First-principles data

1. SnZn3Mg3O8 [C2/m], at the lattice parameters of Mg3Zn3GeO8: DFT-PBEsol calculated Eg^dir 1.917 eV
2. Ta2SrBa3Se9 [P-3m1]: MACE-MPA-0 (machine-learned potential) average volume per atom 32 Å³/atom
3. AgCu3 [Pmmm]: DFT-HSE06 mean density of states in a window of roughly ±0.2 eV centred on EF 0.217 states/eV per atom
4. cubic perovskite OsBaO3, pressure: 16 GPa: DFT-HSE06 calculated bandgap energy 0.0 eV; vs measured: OsBaO3 (Pm-3m) at ambient pressure: band gap = 0 eV (a metal, no gap)
5. hafnium monosilicide [Cmcm]: DFT (LDA) (remark: doubtful) average vF 5.224 10⁵ m/s
6. AlPdCaSi2 [I-4m2]: mBEEF heat of formation -0.7 eV per atom
7. ZrSSe [R-3m]: rVV10 (remark: without LO-TO splitting) maximum zone-center phonon frequency (no LO-TO splitting) 311 cm-1
8. Ga3AlGeO8 [Cm]: DFT-r2SCAN average volume per atom 11 Å³/atom
9. tantalum phosphide [I41md], uniaxial strain ∥ [001]: -1.2%: DFT-r2SCAN energy relative to the unstrained structure 1.568 meV atom⁻¹, uniaxial stress σ (positive in tension) -2.830 GPa
10. AuInSb2 [P-4m2]: PET-OMat-S (machine-learned potential) (remark: doubtful: it relaxed to a cell whose proportions differ from the given one's by over 8%) elastic modulus C11 62.15 GPa, elastic modulus C12 29.31 GPa, elastic modulus C13 41.19 GPa, elastic modulus C33 44.00 GPa, elastic modulus C44 0.70 GPa
11. Al2AsBi [I-42d]: DFT-PBEsol (remark: without LO-TO splitting) maximum zone-center phonon frequency (no LO-TO splitting) 348 cm-1
12. HfRbCsBr4I2 [Cm]: DFT-r2SCAN calculated bandgap energy 3.1 eV